Computed values

trigonal ordered Al0.5Ga0.5N [P3m1] / rev-vdW-DF2 / ΔE_f -0.8 eV per atom
cubic MgCuAl4O8 [F-43m] / MACE-MPA-0 (machine-learned potential) / VRH shear modulus G 86.12 GPa / modulus of elasticity (Hill average) 222.8 GPa / second-order elastic constant C11 251.7 GPa / second-order elastic constant C12 144.3 GPa / second-order elastic constant C44 118.2 GPa / Poisson's ratio from the Hill-averaged bulk and shear moduli 0.294
tetragonal La3RuAl2O9 [P4/mmm] / GGA-PBE / density of states N(E) averaged over approximately E_F ± 0.4 eV 0.193 states/eV per atom
BaSrZr2O6 [P4/mmm], -0.8% uniaxial strain along [100] / GGA-PBE / conduction-band effective mass 0.47 m₀
orthorhombic Hf2ZrGeO8 [Pmm2] / GGA-PBE (remark: doubtful: it includes the strain energy of another functional's geometry) / ΔE_f -2.9 eV per atom
cubic PbF2, biaxial ε_∥ = -3%, (111) plane / GGA-PBEsol / strain energy 9.926 meV atom⁻¹ / half-trace of the in-plane stress tensor (compression negative) -3.134 GPa
monoclinic ordered Ta0.5Nb0.5NiAl2 [Cm], pressurized to 10 GPa / LAK / density of states N(E) averaged over approximately E_F ± 0.2 eV 0.702 states/eV per atom
monoclinic CoNiB2 [P21/m], -1.6% uniaxial strain parallel to [001] / PET-OMAD-S (machine-learned potential) / average volume per atom 8 Å³ per atom
ZnSiSe3, sheet / GGA-PBEsol / ΔE_f -0.3 eV per atom
hexagonal ordered W0.25Mo0.75Se2 [P-6m2], +1% uniaxial strain parallel to [1-100] / rev-vdW-DF2 / strain energy 1.060 meV atom⁻¹ / σ (uniaxial, tension positive) 1.599 GPa
GeSe, sheet, +1.6% biaxial strain in its plane / HSE06@PBE / theoretical VBM–CBM gap 1.4 eV
rock-salt PbSe [Fm-3m] / PET-OMat-S (machine-learned potential) / bulk elastic modulus 42 GPa; vs experiment: bulk modulus 54 GPa (clausthalite)
MgS [P63mc], +1.5% biaxial strain in the (0001) plane / HSE06@PBE / theoretical lowest direct bandgap 4.285 eV
tetragonal InSe [I4/mcm] / LDA / average volume per atom 26 Å³ per atom
hexagonal ordered AlSe0.5S0.5 [P-6m2], biaxial ε_∥ = -3.6%, (0001) plane / PBE+D3+SOC / theoretical lowest direct bandgap 2.395 eV
orthorhombic ordered W0.25Mo0.75S2 [Pmm2], (010) biaxial strain, ε_∥ = +3%, ε_⊥ = 0 / rSCAN / directionally averaged hole effective mass (harmonic mean) 0.665 m₀
TaP [P-6m2], on the lattice of MoP / GGA-PBE / mean distance to the closest neighbouring atom 2.462 Å / avg. NN distance at the Ta site (6 neighbors) 2.462 Å
orthorhombic CoBC12P [Ima2] / GGA-PBE / ΔE_f 0.9 eV per atom
orthorhombic HfSnO4 [Cmmm], biaxial ε_∥ = +1%, (001) plane / HSE / theoretical lowest direct bandgap 3.757 eV
monoclinic BaSO3 [P21/m] / TPSS / theoretical VBM–CBM gap 4.6 eV
Na9Ga4 [Cmcm], -3% biaxial strain in the (001) plane / r²SCAN / longest Ga bond length in the first coordination shell 2.484 Å / strain along the (001) plane normal 0.946 %
tetragonal NaAg2PS4 [P-42c] / LDA / conduction-band effective mass 0.24 m₀
HfTa4C5 [Immm], +0.5% uniaxial strain along [001] / LAK / density of states N(E) averaged over approximately E_F ± 0.2 eV 0.246 states/eV per atom
rhombohedral NiCu2Al [R-3m] / LDA / density of states N(E) averaged over approximately E_F ± 0.2 eV 0.601 states/eV per atom / average Fermi velocity 4.416 10⁵ m/s
orthorhombic Pb2OFCl [Cmme], biaxial ε_∥ = +2.4%, (001) plane / MACE-MPA-0 (machine-learned potential) / average volume per atom 23 Å³ per atom; vs experiment: unstrained Pb2OFCl (Cmme): volume 20.66 Å³/atom (diffraction)
fluorite-type CoSi2 [Fm-3m], +2% biaxial strain in the (001) plane / PET-OMat-S (machine-learned potential) / average volume per atom 13 Å³ per atom; vs experiment: unstrained CoSi2 (Fm-3m): volume 12.87 Å³/atom (diffraction)
orthorhombic B2AlSb3 [Imm2] / r²SCAN / bulk elastic modulus 82 GPa
orthorhombic AgAlOSe [Pmm2], pressurized to 1 GPa / PBE+D3(BJ) (remark: doubtful) / density of states N(E) averaged over approximately E_F ± 0.2 eV 0.132 states/eV per atom
YSc2In2N5 [Imm2], +1.6% biaxial strain in the (001) plane, other dimensions held / GGA-PBE / theoretical lowest direct bandgap 1.412 eV
CaCrO3 [Pnma] / PBE+U / ΔE_f -2.6 eV per atom
Pt4Ni4GeSi7 [Pm] / GGA-PBEsol / average volume per atom 14 Å³ per atom
cubic CdSe [F-43m], pressurized to 6 GPa / PET-OMAD-S (machine-learned potential) (remark: without LO-TO splitting) / highest Γ-point phonon frequency 197 1/cm; vs experiment: CdSe (zincblende, F-43m) at ambient pressure: zone-centre TO phonon 169 cm⁻¹ (300 K)